PBEsol run on monoclinic HfZrO4 in P2_1/c, monoclinic, under uniaxial strain of -2.25% in the [001] direction finished: lowest optical phonon at the zone centre (negative if imaginary) = 82.90 cm⁻¹
PET-OMAD-S+D3(BJ) (machine-learned potential) run on CsSrCl3 in Cm, -0.75% uniaxial strain along [100] (remark: doubtful) finished: energy relative to the unstrained cell = 0.111 meV/atom, uniaxial stress, positive in tension = -0.140 GPa
PBE run on orthorhombic GaInSeTe in Fmmm, orthorhombic, under uniaxial strain of +1.2% in the [100] direction finished: mean transverse strain = -0.426 %
PBEsol run on rhombohedral Al2PAs in R3m, rhombohedral, +2% biaxial strain parallel to (0001) finished: lowest optical phonon at the zone centre (negative if imaginary) = 87.10 cm⁻¹, mean electronic relative permittivity = 9.038
PBEsol run on monoclinic Ti5C2N3 in C2/m, monoclinic, +1.5% biaxial strain parallel to (001) finished: volume = 9.8 Å³ per atom
LDA run on orthorhombic WNbS3Te in Pmm2, orthorhombic, under uniaxial strain of +2.4% in the [001] direction (remark: doubtful) finished: density of states within about 0.4 eV of the Fermi level = 0.440 states/eV per atom
WC run on rhombohedral AlYO3 in R-3c, rhombohedral (remark: doubtful: it includes the strain energy of another functional's geometry) finished: formation energy = -3.40 eV per atom [experiment: AlYO3 (perovskite, Pnma): formation enthalpy -1813.4 kJ/mol (298 K)]
LAK run on tetragonal GdOBr in P4/nmm, tetragonal finished: net magnetic moment = 2.33 μB per atom
PBE+D3(BJ) run on rhombohedral Sb2Se2Te in R-3m, rhombohedral, under uniaxial strain of -1% in the [1-100] direction finished: energy relative to the unstrained cell = 0.529 meV/atom, uniaxial stress, positive in tension = -0.594 GPa
PBE run on Tl2Ba2CuO6 in I4/mmm, +1.5% biaxial strain in the (100) plane (remark: doubtful) finished: strain normal to the (100) plane = -1.026 %
PBEsol run on hcp Cu in P63/mmc, -1% biaxial strain in the (0001) plane finished: lattice constant a = 2.489 Å, lattice constant c = 4.178 Å, density = 9.417 g/cm³, mean distance to the nearest neighbour = 2.489 Å, shortest distance from Cu to its first shell of neighbours = 2.489 Å, longest distance from Cu to its first shell of neighbours = 2.535 Å [experiment: unstrained Cu (Fm-3m): density 8933 kg/m³, or 8.933 g/cm³]
r²SCAN run on CsLaSn2O6 in I-42m finished: mean electron effective mass = 0.33 electron masses
PBEsol run on tetragonal AgCs2SbBr6 in P4/mmm, tetragonal, P4/mmm-ordered, unlike-pair fraction 67% finished: volume = 34.1 Å³ per atom
SevenNet-l3i5 (machine-learned potential) run on Zr3C in P6322 finished: shear modulus (Hill average) = 37.37 GPa, Young's modulus (Hill average) = 98.04 GPa, elastic constant C11 = 134.4 GPa, elastic constant C12 = 56.61 GPa, elastic constant C13 = 65.24 GPa, elastic constant C33 = 139.0 GPa
PBEsol run on tetragonal BaK2GeO4 in I-4, tetragonal finished: density = 3.668 g/cm³, mean distance to the nearest neighbour = 2.104 Å, lattice constant a = 5.891 Å, mean distance from the Ba site to its 4 nearest neighbours = 2.494 Å
PBE run on cubic TiPbO3 finished: Poisson's ratio (Hill average) = 0.276, longitudinal speed of sound in a polycrystal = 6.043 km/s, transverse speed of sound in a polycrystal = 3.359 km/s, elastic Debye temperature = 480.2 K [experiment: TiPbO3 (phase not stated): Poisson's ratio 0.2 (approximate, ceramic with TiPbO3 main phase); TiPbO3 (P4mm): Debye temperature 337 K (polycrystal, calorimetric, specific heat)]
MACE-MPA-0 (machine-learned potential) run on tetragonal Ru2CaSrO6 in P4/mmm, tetragonal finished: volume = 12.4 Å³ per atom
PBE run on SnGeSi6 in Cm finished: volume = 22.6 Å³ per atom
SevenNet-0 (machine-learned potential) run on hexagonal AlGaZr4C2 in P-6m2, hexagonal (remark: without LO-TO splitting) finished: highest zone-center phonon frequency = 499 cm⁻¹
revTPSS run on monoclinic NiPt3Ge2Si2 in Pm, monoclinic finished: density of states within about 0.2 eV of the Fermi level = 0.269 states/eV per atom
GW (G0W0 from PBE) run on hexagonal AlGaSc2O6 in P-6m2, hexagonal, -2.4% biaxial strain parallel to (0001) finished: calculated band gap = 5.32 eV
MACE-MPA-0 (machine-learned potential) run on tetragonal AlZr in P4/mmm, tetragonal, under uniaxial strain of +1.6% in the [001] direction finished: energy relative to the unstrained cell = 2.002 meV/atom, uniaxial stress, positive in tension = 2.081 GPa
PBE0@PBE run on monoclinic SnLi4CO6 in C2, monoclinic, at p = 16 GPa finished: calculated band gap = 6.53 eV
r²SCAN run on trigonal GaIn3Se4 in P3m1, trigonal finished: calculated band gap = 0.73 eV
r²SCAN run on In3Ga2Sb5 in Cm finished: formation energy = -0.23 eV per atom
PBEsol run on TaTiSi2 in R-3m finished: formation energy = -0.31 eV per atom
PET-MAD-S 1.6 (machine-learned potential) run on HgGeO3 in R32, -3% biaxial strain in the (0001) plane finished: energy relative to the unstrained cell = 27.85 meV/atom, mean in-plane stress, positive in tension = -12.74 GPa
PBE run on W3Ag in P2/m finished: mean distance from the Ag site to its 8 nearest neighbours = 2.791 Å
PBE run on tetragonal In5Cu2 in I4/mmm, tetragonal, at p = 4 GPa finished: volume = 20.5 Å³ per atom
PBEsol run on trigonal NbTaS3Se in P3m1, trigonal, +0.8% biaxial strain parallel to (0001) finished: density of states within about 0.2 eV of the Fermi level = 0.838 states/eV per atom
MS2 run on orthorhombic AlInPAs in Pmm2, orthorhombic, under uniaxial strain of -1% in the [100] direction finished: hole mass (harmonic mean over directions) = 0.232 m_e
SevenNet-l3i5 (machine-learned potential) run on tetragonal NbAlO4 in P-4m2, tetragonal finished: volume = 10.2 Å³ per atom